* Ca₄PBiO (I4mm): MACE-MPA-0 (machine-learned potential) GH 32.81 GPa, isotropic Young's modulus in the Voigt–Reuss–Hill (VRH) scheme 79.65 GPa, single-crystal elastic constant C11 87.94 GPa, single-crystal elastic constant C12 32.87 GPa, single-crystal elastic constant C13 20.58 GPa, single-crystal elastic constant C33 93.74 GPa
* Ce₂SrPbO₆ (R3), -3% equibiaxial strain in (11-20), other strain components zero: PBEsol ⟨dNN⟩ 2.242 angstrom, shortest center-to-vertex distance in the Ce coordination polyhedron 2.172 angstrom, longest Ce–X distance (X = first-shell neighbor) 2.253 angstrom
* Sn₂S₂SeTe (P3m1), (0001) in-plane biaxial strain of -0.75%: PBE+D3(BJ) cell volume per atom 25.1 Å³/atom
* GeSnF₂I₂, 2D slab: PBEsol theoretical energy gap 1.38 eV
* In₃Al₅N₈ (P3m1): r2SCAN hole effective mass (harmonic mean over directions) 0.714 m0
* GeSi₄C₅ (Cm), external pressure of 8 GPa: GFN1-xTB (tight binding) cell volume per atom 11.0 Å³/atom
* SnSSe, 2D slab: HSEsol (remark: doubtful) VBM depth below vacuum 6.38 eV
* CoCuAl₂ (P4/mmm), -0.75% strain applied along the [100] axis: PBE electronic DOS in a window of about ±0.2 eV centered on the Fermi energy 0.366 states/eV per atom, average Fermi velocity 5.885 10⁵ m/s, spin polarization P close to the Fermi level 2.78 %, highest spin magnetic moment among all atomic sites 0.518 Bohr magnetons, E_strained − E_unstrained 0.350 meV per atom, longitudinal stress in uniaxial tension (+) or compression (−) -0.968 GPa
* MoS2, sheet: optB86b-vdW electron affinity χ 4.33 eV
* AgCuNiAl (F-43m): LDA electronic DOS in a window of about ±0.2 eV centered on the Fermi energy 0.394 states/eV per atom, average Fermi velocity 8.493 10⁵ m/s
* SnSi5 (P3m1): PBE single-crystal elastic constant C44 45.04 GPa, Poisson's ratio from the Hill-averaged bulk and shear moduli 0.233, Vickers hardness HV from an empirical formula 7.260 GPa, longitudinal wave velocity of the polycrystalline aggregate 6.615 km s⁻¹, isotropic aggregate VS 3.904 km s⁻¹, Debye temperature from elastic constants 454.6 K
* Ti₂Co₃Al₃ (P-4m2), (001) in-plane biaxial strain of -0.75%: EAM (force field) E_strained − E_unstrained 0.619 meV per atom, avg. in-plane stress (+ = tension) -0.912 GPa
* CoFe (Cmmm): r2SCAN (remark: doubtful: it includes the strain energy of another functional's geometry) ΔE (vs. P2/c phase) -23.57 meV per atom
* RuCoPtAg (Pmmm), external pressure of 3 GPa: PBEsol magnetic moment per atom 0.79 μB per atom
* Sc₃In₂N₅ (Immm), external pressure of 5 GPa: LDA cell volume per atom 11.2 Å³/atom
* PbCdTe₂ (Cm): WC (remark: doubtful: it includes the strain energy of another functional's geometry) formation energy -0.32 eV atom⁻¹
* Ba₂PbSn₃O₉ (P4/mmm): LDA theoretical min. direct gap 1.202 eV
* HfW₂ZrO₈ (P2/m): PBEsol average distance from the Zr site to its 6 nearest neighbors 2.130 angstrom
* MgMnOSe (Pm): MACE-MPA-0 (machine-learned potential) cell volume per atom 15.9 Å³/atom
* GeSb2S4, sheet, on the lattice of GeSb2Se4: WC (remark: doubtful) electronic DOS in a window of about ±0.2 eV centered on the Fermi energy 0.139 states/eV per atom
* InGaO₃ (R-3), (0001) in-plane biaxial strain of -1%: PBE cell volume per atom 11.4 Å³/atom [measured: unstrained InGaO3 (P63/mmc): volume 11.42 Å³/atom (diffraction)]
* Mg₅ZnSe₆ (R3): GLLB-SC hole effective mass (harmonic mean over directions) 0.619 m0
* Hf3Nb2N5 (R-3m): PBE density ρ 11.62 g/cm^3, ⟨dNN⟩ 2.239 angstrom, length of lattice vector a 3.170 angstrom, lattice constant c 38.97 angstrom, average distance from the Hf site to its 6 nearest neighbors 2.250 angstrom
* Mg₄S₃Te (P3m1): PET-MAD-S 1.6 (machine-learned potential) lowest ω_opt(Γ) (< 0 if imaginary) 46.37 cm-1